When HfH2 (I4/mmm) is measured, the volume is 8.79 Å³/atom (diffraction).
Task: estimate the DFT (PBEsol) result for fluorite HfH2 (space group Fm-3m).
Answer: volume per atom 8.5 Å^3/atom

Task: estimate the PET-MAD-S 1.6+D3(BJ) (machine-learned potential) result for monoclinic ordered AlP₀.₂₅As₀.₅Sb₀.₂₅ (space group Cm).
Answer: Debye temperature from elastic constants 371.9 K